First-principles data

[WC] TaNbLi2O6 in R-3: m_h* (harmonic average over directions) = 1.747 m₀
[PBE+U] MnCo4SbO8 in C2/m: E_form = -1.63 eV per atom
[GW (G0W0@LDA)] cubic strontium zirconium oxide in Pm-3m: calculated electronic band gap = 5.09 eV
[PBE] Cd2AsCl in P3m1, -1% (0001) biaxial strain: elastic strain energy = 1.475 meV per atom, mean in-plane stress σ_∥ (positive = tensile) = -0.781 GPa
[PET-MAD-S 1.6 (machine-learned potential)] copper zinc tin sulfide in I-4, under +1.12% shear between [100] and [001]: elastic strain energy = 0.323 meV per atom, shearing stress (τ) = 0.473 GPa
[PBEsol] Sn2KCsCl6 in P4/mmm, fixed CsRbSn2Cl6 cell: CBM effective mass = 0.14 m₀
[LDA] ZrAlLuO5 in Amm2, under 6 GPa: calculated direct band gap = 3.550 eV
[LDA] lead difluoride in P41212: volume = 16.4 Å3/atom; vs lab value: PbF2 (Fm-3m): volume 17.46 Å³/atom (diffraction)